r2SCAN+rVV10 predicts that ordered In1.5Ga1.5AsSe3 (P2) has a cell volume per atom of 27 Å3/atom. r2SCAN gives Rh2O3(II)-type gallium sesquioxide a cell volume per atom of 9 Å3/atom. Measurements on Ga2O3 (C2/m) find a volume of 10.44 Å³/atom (273 K, diffraction). r2SCAN predicts that barium metaniobate (P-3) has a cell volume per atom of 16 Å3/atom. As measured, BaNb2O6 (P21/c) has a volume of 13.86 Å³/atom (diffraction). r2SCAN gives Ta36AuSi17C18 (R3m) a cell volume per atom of 14 Å3/atom.